Simulation summary

We ran PBEsol on HSE06 bands with spin–orbit coupling on zincblende SiC (+3% biaxial strain in the (110) plane) and found that its orientation-averaged electron mobility at room temperature is 1720 cm²/(V s), its directionally averaged electron mobility in the plane of the applied strain at room temperature is 1802 cm²/(V s), its μn (300 K, normal to strain plane) is 1557 cm²/(V s), its hole mobility at room temperature averaged over x, y and z is 385.2 cm²/(V s), its average hole mobility in the strained plane at room temperature is 165.9 cm²/(V s) and its p-type carrier mobility at room temperature, perpendicular to the plane of applied strain is 823.8 cm²/(V s). Experiment gives SiC (3C, F-43m) a hole mobility of 100 cm²/(V s) (298 K, low doping). Experiment gives unstrained SiC (F-43m) an electron mobility of 800 cm²/(V s) (295 K, Hall mobility).